Calculated properties

Crystal; Space group; Case; Functional; Remark; Result; expt.
As2S3; P-1; ultrathin sheet, 2-layer; LDA; -; electron affinity χ 3.94 eV; -
HgIn2Se4; C2; -; PBE; -; CBM effective mass 0.10 m_0; -
ordered GaP0.25As0.5Sb0.25; R3m; Si on the As site (Si_As) (site 2 of 2), x_Si = 12.5%; PBE+D4; -; mean density of states in a window of roughly ±0.4 eV centred on E_F 0.086 states/eV per atom; -
hexagonal CdTe; -; ε_biaxial = -3%, strain plane (0001); HSE06; -; "computed largest gap near E_F 1.364 eV; computed occupied-unoccupied gap 1.364 eV"; CdTe (P63mc): band gap = 1.47 eV (film, UV-Vis absorption)
YIn2GaN4(010); Cm; d_slab = 5.4 Å; r2SCAN; -; "⟨d_NN⟩ 2.011 angstrom; geometric slab thickness excluding atomic radii 3.860 angstrom; shortest interatomic distance d_min 1.842 angstrom"; -
wurtzite CdS(10-10); -; d_slab = 7.2 Å; PBE; -; computed band gap E_g 1.66 eV; bulk CdS (P63mc): band gap = 2.42 eV (bulk)
L10 MnGa; P4/mmm; (110) surface, 5.7 Å film; PBEsol; -; electron work function 4.59 eV; -
ordered In0.5Ga0.5P0.5As0.5; C222; Ge on the P site (Ge_P) (next to 4 In), doped with 12.5% germanium, biaxially strained by -2.4% in the ordered crystal's own (110) plane; PBEsol; -; computed occupied-unoccupied gap 0.000 eV; -
CoMoS2Se2; Cm; ultrathin sheet, 1L; rev-vdW-DF2; -; "⟨d_NN⟩ 2.342 angstrom; separation of the outermost nuclei along the surface normal 3.215 angstrom; a 3.114 angstrom; b 5.769 angstrom"; -
La2AgCuSb4; P-4m2; -; PBE; doubtful; mean density of states in a window of roughly ±0.4 eV centred on E_F 0.312 states/eV per atom; -
beta-brass (CuZn); Pm-3m; (110) surface, d_slab = 8.4 Å; PBE; -; "⟨d_NN⟩ 2.581 angstrom; geometric slab thickness excluding atomic radii 6.712 angstrom; shortest interatomic distance d_min 2.575 angstrom"; -
Cs2SiSe3; C2/m; -; PBEsol; -; "a 14.12 angstrom; b 7.310 angstrom; cell parameter along the c axis 10.25 angstrom; lattice angle β of the conventional cell 124.9 °"; -
1T'-TaTe2; C2/m; neutral Te monovacancy (V_Te) (site 1 of 3), Te-rich limit, 27-atom supercell; MACE-MPA-0 (machine-learned potential); doubtful: it includes the strain energy of another functional's geometry; formation energy 2.05 eV; -
L12 TiZn3; -; -; PBEsol; -; mean density of states in a window of roughly ±0.4 eV centred on E_F 0.705 states/eV per atom; -
YCo2Au2As2; Pm; -; PET-OMat-S (machine-learned potential); -; formation enthalpy -0.32 eV/atom; -
PtNi2Si6(11-20); P-3m1; d_slab = 7.9 Å; r2SCAN; doubtful: it includes the strain energy of another functional's geometry; E_surf 1.13 J m⁻²; -
B20 NiSi; P213; (001) surface, 4.5 Å film; vdW-DF2; -; mean density of states in a window of roughly ±0.2 eV centred on E_F 0.398 states/eV per atom; -
ordered Si0.5Ge0.5; Amm2; B on the Si site (B_Si) (next to 4 Ge), in-plane biaxial strain of -1.2%, (100) orientation (pseudocubic {110}), 1-in-16 substitution; rev-vdW-DF2; -; "computed largest gap near E_F 0.281 eV; computed occupied-unoccupied gap 0.000 eV"; Si0.5Ge0.5 (alloy, amorphous): optical gap = 1.45 eV (film, hydrogenated a-Si,Ge:H, about 50 at.% Ge, glow discharge, Tauc plot)
NiAlF5; C2/m; Si on the Al site (Si_Al), site fraction 1/4; PBEsol; doubtful; "M_tot per cell 0.375 μB; largest atomic spin magnetic moment 1.553 μB"; -
InGaSb2; P1; Cd substituting for In (site 1 of 3), 1 in 6; PBEsol; -; ΔE_sub 0.42 eV; -
YBi3Se4; Pm-3m; -; LDA; doubtful: it includes the strain energy of another functional's geometry; formation enthalpy -0.52 eV/atom; -
ordered Mg0.5Zn0.5O; R3m; -; PBE; -; computed band gap E_g 1.70 eV; Mg0.5Zn0.5O (alloy): band gap = 4.5 eV (film, metastable solid solution)
NiSnO2Cl2; Pmm2; neutral Cl monovacancy (V_Cl) (next to 2 Ni), 24-atom host supercell; vdW-DF-cx; -; computed occupied-unoccupied gap 0.000 eV; -
TaNbN; P4/nmm; -; MACE-MPA-0 (machine-learned potential); -; volume 13.2 Å^3/atom; -